{"compound": "TaVO4F2", "space_group": "P21", "method": "r²SCAN", "energy of formation [eV/atom]": -2.9}
{"compound": "EuPd3", "space_group": "Pm-3m, cubic", "method": "r²SCAN", "energy of formation [eV/atom]": -0.6}
{"compound": "LaRe4Si2", "space_group": "Cmmm", "method": "PBE", "energy of formation [eV/atom]": -0.4}
{"compound": "3R-tungsten diselenide", "measured": "WSe2 (P63/mmc): formation enthalpy -185.3 kJ/mol (298 K)", "method": "optB86b-vdW", "energy of formation [eV/atom]": -0.6}
{"compound": "CoCuGa", "space_group": "P4mm, tetragonal", "method": "r²SCAN", "energy of formation [eV/atom]": -0.1}
{"compound": "ordered Rb0.25K0.75S", "space_group": "P-3m1, trigonal", "method": "r2SCAN+rVV10", "energy of formation [eV/atom]": -1.1}
{"compound": "PaSbO4", "space_group": "C2/c, monoclinic", "method": "r²SCAN", "energy of formation [eV/atom]": -2.8}
{"compound": "CaMg2S3", "space_group": "P-3m1, trigonal", "method": "r2SCAN+rVV10", "energy of formation [eV/atom]": -1.9}
{"compound": "Sr3SbBO3", "space_group": "P63/mmc, hexagonal", "method": "r²SCAN", "energy of formation [eV/atom]": -2.6}
{"compound": "CrMoO6", "space_group": "Imm2, orthorhombic", "method": "r2SCAN+U", "energy of formation [eV/atom]": -1.6}
{"compound": "Na5GdMo4O16", "space_group": "I41/a, tetragonal", "method": "r²SCAN", "energy of formation [eV/atom]": -2.4}
{"compound": "Li3P3O3N4", "space_group": "P-6, hexagonal", "method": "r²SCAN", "energy of formation [eV/atom]": -1.5}
{"compound": "molybdenum trioxide-II", "measured": "MoO3 (Pnma): formation enthalpy -181.5 kcal/mol", "method": "r2SCAN+rVV10", "energy of formation [eV/atom]": -2.1}
{"compound": "alpha-tantalum hemicarbide", "measured": "formation enthalpy -48.5 kcal/mol (298 K)", "method": "PBE", "energy of formation [eV/atom]": -0.6}
{"compound": "L12 Pd3Pb", "measured": "formation enthalpy -118 kJ/mol (give or take 0.032, by direct synthesis calorimetry)", "method": "r²SCAN", "energy of formation [eV/atom]": -0.3}
{"compound": "BaSnAs2O6", "space_group": "R-3m", "method": "r²SCAN", "energy of formation [eV/atom]": -1.9}
{"compound": "B2 LuMg", "method": "r²SCAN", "energy of formation [eV/atom]": 0.0}
{"compound": "Tl2AlTeI3", "space_group": "P-1", "method": "r2SCAN+rVV10", "energy of formation [eV/atom]": -0.7}
{"compound": "LaRh", "space_group": "Fm-3m", "measured": "LaRh (Cmcm): formation enthalpy -113 kJ/mol (298 K, high temperature calorimetry)", "method": "PBE", "energy of formation [eV/atom]": -0.6}
{"compound": "SmMgNi4", "space_group": "F-43m, cubic", "method": "r²SCAN", "energy of formation [eV/atom]": -0.3}
{"compound": "LaThN2", "space_group": "R-3m", "method": "r²SCAN", "energy of formation [eV/atom]": -1.7}
{"compound": "LaAuSi", "space_group": "I41md, tetragonal", "method": "r²SCAN", "energy of formation [eV/atom]": -0.9}
{"compound": "CaBi2ThO6", "space_group": "P-1", "method": "r²SCAN", "energy of formation [eV/atom]": -2.5}
{"compound": "BaNH", "space_group": "Cmcm", "measured": "BaNH (Fm-3m): formation enthalpy -53.8 kcal/mol (298 K)", "method": "r2SCAN+rVV10", "energy of formation [eV/atom]": -0.8}